Computed values

MgRu₂Ge₂ (No. 139) by MS-B86bl → calculated band-gap energy 0.00 eV
Sr₃Cu₂O₅ (No. 71), (010) surface, 3.9 Å thick film by HSE06 → calculated band-gap energy 0.38 eV
CsHg2InSe4 (I222), (010) surface, 12.6 Å film by HSE06 → calculated band-gap energy 2.64 eV
Sc₄AlAs₃Se₃ (No. 25) by RS-DDH → calculated band-gap energy 2.24 eV
Sr₄Ta₃NbO₁₄ (No. 38) by PBEsol → calculated band-gap energy 2.76 eV
Zr₂CuSi₄ (No. 63), (001) surface, 7.3 Å thick film by HSE06 → calculated band-gap energy 0.00 eV
Cs₅HBr₄ (No. 139) by HSE06 → calculated band-gap energy 3.64 eV
AsP₃ (No. 6), ultrathin sheet, 3 monolayers by rVV10 → calculated band-gap energy 0.54 eV
Mg2CdZn2S5 (I-4m2), (100) surface, 7.8 Å film by r2SCAN → calculated band-gap energy 2.86 eV
In₂Al₂PAs₃ (No. 115) by evGW0@r2SCAN → calculated band-gap energy 1.79 eV
Hf₅MnFe₄ (No. 123) by HSE06 → calculated band-gap energy 0.00 eV
BiGaTeO₆ (No. 149) by PBEsol → calculated band-gap energy 2.22 eV [experimental value: band gap 3.49 eV (298 K, UV-vis diffuse reflectance)]
Ca₂Zn₂SiGe (No. 187) by HSEsol → calculated band-gap energy 0.00 eV
V₂WSi₂, slab cut parallel to the (100) plane, roughly 10 angstroms thick, using the ordered phase's crystallographic axes, outermost vanadium atoms replaced by tantalum by HSE06 → calculated band-gap energy 0.00 eV
Cs₂Sb (No. 62), (110) surface, 8.8 Å thick film by HISS → calculated band-gap energy 0.18 eV
CrIr3 (Pmmn) by r2SCAN → calculated band-gap energy 0.00 eV